Computed values

PBEsol+D3(BJ) predicts that Zn₅Se₂Te₃ [I4̄m2] has a V/N of 24.8 Å3/atom. DFT-PBEsol predicts that TlIn₄Br₅ [Immm] has a V/N of 34.4 Å3/atom. vdW-DF-cx predicts that BaAu₂Si₂ [I4/mmm] has a V/N of 20.8 Å3/atom. DFT-PBEsol gives TaTi₂SiC₄ [P3m1] ([0001] axis strained uniaxially by -0.8%) a V/N of 12.5 Å3/atom. DFT (r2SCAN) gives CsLaHgBr₆ [P312] (1 GPa) a V/N of 39.3 Å3/atom. DFT (r2SCAN) gives Co₄Rh [I4/m] (+1% (001) biaxial strain) a V/N of 11.7 Å3/atom. hybrid DFT (HSE06) predicts that TbCo₂Si₂ [I4/mmm] has a V/N of 14.4 Å3/atom. In the lab, it shows a volume of 14.82 Å³/atom (diffraction). DFT-PBEsol gives Ba₂Sn₃O₈ [C2/m] (+0.75% (001) biaxial strain) a V/N of 16.2 Å3/atom. DFT-PBEsol gives Hg₂ZnSeTe₂ [I4̄m2] a V/N of 30.4 Å3/atom. rev-vdW-DF2 gives Ti₂NbSi₂ [P4/mbm] ([110] axis strained uniaxially by +3%) a V/N of 15.5 Å3/atom. r2SCAN+D3(BJ) gives PtSSe [R3̄m] a V/N of 20.2 Å3/atom. MACE-MPA-0 (machine-learned potential) gives CaMgTe₂ [R3̄m] a V/N of 29.5 Å3/atom. hybrid DFT (HSE06) gives MnPbO₃ [R3̄] (remark: doubtful: it relaxed to a cell whose proportions differ from the given one's by over 8%) a V/N of 17.5 Å3/atom. r2SCAN+SOC predicts that Rh₃Pt₃Au₂Zn₄ [I4/mmm] has a V/N of 14.4 Å3/atom. DFT-PBEsol gives Al2SbAs [P4/mmm] a V/N of 20.7 Å3/atom. r2SCAN+SOC predicts that Cd₄SSe₂Te [R3m] has a V/N of 29.4 Å3/atom.